InB<sub>2</sub>N<sub>2</sub>P (Cm, No. 8) by DFT (r2SCAN) (remark: doubtful) -> conduction-band effective mass 0.80 mₑ
Hg<sub>4</sub>GeS<sub>6</sub> (Cc, No. 9), (001) biaxial strain, ε = -0.75% by DFT (PBE) -> a-axis lattice constant 12.59 Å, cell parameter along the b axis 7.291 Å, c 12.78 Å, theoretical density 6.418 g cm⁻³, ⟨d<sub>NN</sub>⟩ 2.410 Å, minimum distance from Ge to its nearest neighbors 2.211 Å [experiment: unstrained Hg4GeS6 (low-temperature monoclinic, Cc): density 6.9 g/cm³]
GaAlO<sub>3</sub> (R3m, No. 160) by DFT (r2SCAN) -> theoretical density 5.049 g cm⁻³, ⟨d<sub>NN</sub>⟩ 1.884 Å, a-axis lattice constant 3.066 Å, c 17.54 Å, average Ga-site bond length (6 nearest neighbors) 2.031 Å
calcite-type CoCO₃, on the lattice of MnCO3 by DFT (r2SCAN) -> magnetization M 0.0 μB per atom
TaNO (C2/m), +1.5% uniaxial strain along [010] by DFT (PBEsol) -> a-axis lattice constant 12.97 Å, cell parameter along the b axis 3.924 Å, c 6.681 Å, theoretical density 8.643 g cm⁻³, ⟨d<sub>NN</sub>⟩ 1.953 Å, minimum distance from N to its nearest neighbors 1.917 Å [experiment: TaNO (C2/m): a = 12.931, b = 3.874, c = 6.698 Å (powder X-ray diffraction, on the paper's own axes)]
Te (C2/m, No. 12) by PBE+D3 (remark: doubtful: it relaxed to a cell whose proportions differ from the given one's by over 8%) -> density of states within about 0.2 eV of the Fermi energy 0.567 states/eV per atom, Fermi-surface average of v<sub>F</sub> 9.098 10⁵ m/s
4H-Ge (P6<sub>3</sub>/mmc, No. 194), at 8 GPa by DFT (PBE) (remark: doubtful: the gap is so narrow that the bands may be crossed or inverted) -> computed smallest valence-to-conduction band gap at the same k-point 0.135 eV
Ca<sub>3</sub>P<sub>2</sub>As<sub>4</sub>I<sub>4</sub> (P3m1, No. 156) by AM05 -> density of states within about 0.4 eV of the Fermi energy 0.564 states/eV per atom
cubic perovskite PbZrO<sub>3</sub>, initial space group: Pm-3m by hybrid DFT (HSE06) -> computed smallest valence-to-conduction band gap at the same k-point 3.486 eV
TaBi<sub>2</sub>SbO<sub>10</sub> (P4mm, No. 99), at 4.5 GPa by DFT (PBEsol) -> a-axis lattice constant 5.430 Å, c 9.199 Å, theoretical density 5.392 g cm⁻³, ⟨d<sub>NN</sub>⟩ 1.930 Å, minimum distance from O to its nearest neighbors 1.792 Å, maximum distance from O to its first-shell neighbors 1.995 Å
zinc-blende InP (F-43m, No. 216), (001) biaxial strain, ε = -2% by CHGNet 0.3.0 (machine-learned potential) -> volume 26 A^3/atom [experiment: unstrained InP (F-43m): volume 25.03 Å³/atom (diffraction)]
Hf2NbC3 (P-3m1) by SevenNet-0 (machine-learned potential) -> elastic constant C<sub>44</sub> 182.3 GPa, Poisson's ratio (Voigt–Reuss–Hill average) 0.272, longitudinal acoustic velocity (polycrystalline average) 6.451 km s⁻¹, transverse acoustic velocity v<sub>T</sub> in polycrystalline form 3.610 km s⁻¹, Debye temperature from elastic constants 520.3 K
SiGe (Imm2), -1% biaxial strain in the (001) plane by GFN1-xTB (tight binding) -> strain energy E<sub>s</sub> 1.856 meV atom⁻¹, average in-plane stress (σ<sub>xx</sub> + σ<sub>yy</sub>)/2 (tensile > 0) -1.230 GPa
Pt6InP (P4/mmm) by PET-MAD-S 1.6 (machine-learned potential) -> B<sub>0</sub> 192 GPa
layered LiCoO₂, +4.5% uniaxial strain along [0001], other dimensions held by DFT (LDA) -> computed smallest valence-to-conduction band gap at the same k-point 0.840 eV
ordered Hf<sub>0.75</sub>Zr<sub>0.25</sub>S<sub>2</sub> (C2/m, No. 12), +3% axial strain in the [001] direction by DFT (LDA) -> computed energy gap 0.6 eV